Task: estimate the GAM result for GeSi7 (Pmm2) (under uniaxial strain of +2% in the [001] direction).
Answer: energy relative to the unstrained cell 3.087 meV/atom and uniaxial stress, positive in tension 2.701 GPa

Q: What does PBEsol give for W (Im-3m) (+1% uniaxial strain along [111])?
A: The resistivity from phonons at 300 K (in the basal plane) is 5.173 μΩ cm, the resistivity from phonons at 300 K (along c) is 5.237 μΩ cm, the electron-phonon coupling constant λ is 0.300 and the electrons' mean free path at 300 K is 17.15 nm.
As measured, unstrained W (Im-3m) has an electron–phonon coupling constant of 0.26 (femtosecond pump-probe reflectivity). As measured, unstrained W (bcc, Im-3m) has a resistivity of 5.6 μΩ cm.

Task: estimate the PBEsol result for MgCdSTe (Pmm2) ((100) biaxial strain, ε = -0.75%) (remark: doubtful).
Answer: mean electronic relative permittivity 6.243 and long-wavelength refractive index (mean over directions) 2.498

Task: estimate the r2SCAN result for GaScCO (P6_3mc).
Answer: calculated band gap 1.5 eV

Task: estimate the HISS result for Cr3VS6 (R-3) (remark: not the ground state).
Answer: calculated band gap 2.0 eV

Task: estimate the PBEsol result for ScNaS2 (P-3m1).
Answer: hole mass (harmonic mean over directions) 0.462 m_e, shear modulus (Hill average) 33.71 GPa, Young's modulus (Hill average) 83.91 GPa, elastic constant C11 116.8 GPa and elastic constant C12 37.32 GPa

Task: estimate the HSE06 result for MnAgCuSbS4 (I-4).
Answer: density of states within about 0.4 eV of the Fermi level 0.097 states/eV per atom, spin polarisation near the Fermi level -43.03 % and largest spin moment on one atom 4.403 μB

Q: What does r²SCAN+SOC give for SnAlHf4C2 (P-6m2)?
A: The formation energy is -0.8 eV/atom.

Q: What does PBEsol give for Zn4SeTe3 (P3m1)?
A: The hole mass (harmonic mean over directions) is 0.213 m_e, the shear modulus (Hill average) is 24.24 GPa, the Young's modulus (Hill average) is 63.06 GPa, the elastic constant C11 is 86.89 GPa and the elastic constant C12 is 38.99 GPa.

Q: What does r2SCAN give for MoW2B2 (P4/mbm)?
A: The resistivity from phonons at 300 K (in the basal plane) is 17.93 μΩ cm, the resistivity from phonons at 300 K (along c) is 26.46 μΩ cm, the electron-phonon coupling constant λ is 0.639 and the electrons' mean free path at 300 K is 5.256 nm.

Q: What does HSE06+D3(BJ) give for Sn3GeS2Se6 (P3m1) (uniaxially strained by +2.4% along [1-100], zero transverse strain)?
A: The calculated band gap is 0.7 eV.

Q: What does GFN1-xTB (tight binding) give for SnGeSi (P3m1) ((0001) biaxial strain, ε = -2%)?
A: The volume is 25 Å³/atom.

Q: What does PET-OMAD-S (machine-learned potential) give for Ru2NbTi (Fm-3m)?
A: The bulk modulus is 225 GPa.

Task: estimate the PBEsol result for NbSi3CGe3 (R3m) (remark: without LO-TO splitting).
Answer: highest zone-center phonon 640 cm-1

Task: estimate the r2SCAN result for fluorite-type LaH2 (Fm-3m) (+1% biaxial strain in the (110) plane).
Answer: volume 15 Å³/atom
As measured, unstrained LaH2 (Fm-3m) has a volume of 15.09 Å³/atom (diffraction).

Q: What does PBEsol give for InKCs2Br2Cl2 (P2/m)?
A: The elastic Debye temperature is 135.7 K.